Computed values

Formula	Symmetry	Case	Method	Remark	Result	experiment
MnAgIn₂Te₄	I4̄2m, no. 121	+3% biaxial strain in the (001) plane, other dimensions held	HSE06	-	net magnetic moment 0.54 μB/atom	-
LiLa₂AgO₂S₂	P4̄m2, no. 115	-	PBEsol	-	formation energy -2.32 eV/atom	-
tetradymite-type Sb₂SeTe₂	R3̄m, no. 166	-3% biaxial strain in the (11-20) plane, other dimensions held	r2SCAN+D3(BJ)	-	energy relative to the unstrained cell 15.73 meV/atom; mean in-plane stress, positive in tension -2.975 GPa	-
MgTiPt₄Ga₂	Amm2, no. 38	on the lattice of MgScPt4Ga2	PBEsol	-	density of states within about 0.2 eV of the Fermi level 0.398 states/eV per atom	-
MnFe₃Si₄	R3, no. 146	-	LDA	-	density of states within about 0.2 eV of the Fermi level 0.863 states/eV per atom; spin polarisation near the Fermi level -10.83 %; largest spin moment on one atom 0.316 μB	-
BaScAgSe₃	P2₁/m, no. 11	-	PBEsol	-	hole mass (harmonic mean over directions) 0.404 m_e	-
ordered RbO₂I₀.₂₅Cl₀.₇₅	Imm2, no. 44	+1% uniaxial strain along [010]	PBEsol	-	volume 20.3 Å³/atom	-
Li₃N	P6/mmm, no. 191	+1% biaxial strain in the (0001) plane	LDA	-	volume 11.0 Å³/atom	unstrained Li3N (P6/mmm): volume = 11.36 Å³/atom (diffraction)
Co6CuAg	Pmm2	at 10 GPa	MS-B86bl	-	net magnetic moment 1.34 μB/atom	-
MgCuZn₂O₄	I4̄2m, no. 121	at 4 GPa	r²SCAN	-	volume 11.5 Å³/atom	-
Sn5Se6	R-3m	+2% biaxial strain in the (0001) plane	rev-vdW-DF2	-	volume 27.1 Å³/atom	-
CaPb2Hf3O9	Cmmm	-	MACE-MPA-0 (machine-learned potential)	-	volume 14.2 Å³/atom	-
HfSnPt₂S₈	C2/m, no. 12	C2/m order with 33% unlike pairs	HSE06	doubtful: it includes the strain energy of another functional's geometry	energy relative to the C2/m order with 67% unlike pairs -27.98 meV/atom	-
ReCo3	P63/mmc	-	HSE06	-	theoretical band gap 0.00 eV	-
BaZrAs₂	P6₃/mmc, no. 194	+1% biaxial strain in the (10-10) plane	BLYP	-	density of states within about 0.2 eV of the Fermi level 0.184 states/eV per atom	-
epsilon-Bi₂O₃	-	-2.4% biaxial strain in the (001) plane	PBEsol	-	volume 16.8 Å³/atom	unstrained Bi2O3 (Pccn): volume = 17.62 Å³/atom (293 K, diffraction)
GdMnTiSn₂	I4̄m2, no. 119	-	PBEsol+SOC	not the ground state; doubtful	net magnetic moment 1.68 μB/atom	-
Ti₂VS₂Se₄	P3m1, no. 156	-	mBEEF	-	net magnetic moment 0.12 μB/atom	-
MgAl2Se4	Ima2	C2 order	PET-OMat-S (machine-learned potential)	-	transverse speed of sound in a polycrystal 2.402 km/s; elastic Debye temperature 269.6 K	-
InTe2	P-3m1	-0.5% biaxial strain in the (10-10) plane	r²SCAN	-	density of states within about 0.2 eV of the Fermi level 0.559 states/eV per atom; mean Fermi velocity 7.403 10⁵ m/s; energy relative to the unstrained cell 0.349 meV/atom; mean in-plane stress, positive in tension -0.360 GPa	-
Ni₂Cu₃	Immm, no. 71	+1% biaxial strain in the (100) plane	HISS	-	theoretical band gap 0.00 eV	-
Fe₃Co₂Ni	P3̄m1, no. 164	-	MACE-MPA-0 (machine-learned potential)	-	elastic constant C44 68.04 GPa; Poisson's ratio (Hill average) 0.321; longitudinal speed of sound in a polycrystal 6.015 km/s; transverse speed of sound in a polycrystal 3.091 km/s; elastic Debye temperature 454.1 K	-
tetragonal CsAuBr₃ perovskite	I4/mmm, no. 139	-2.4% biaxial strain in the (001) plane, other dimensions held	HSE06@PBE	-	theoretical smallest direct gap 0.780 eV	unstrained CsAuBr3 (distorted perovskite, I4/mmm): optical gap = 1.6 eV (optical reflectivity)
HfMnC	P6̄2m, no. 189	-2.4% biaxial strain in the (0001) plane	HSE06	-	density of states within about 0.2 eV of the Fermi level 0.185 states/eV per atom	-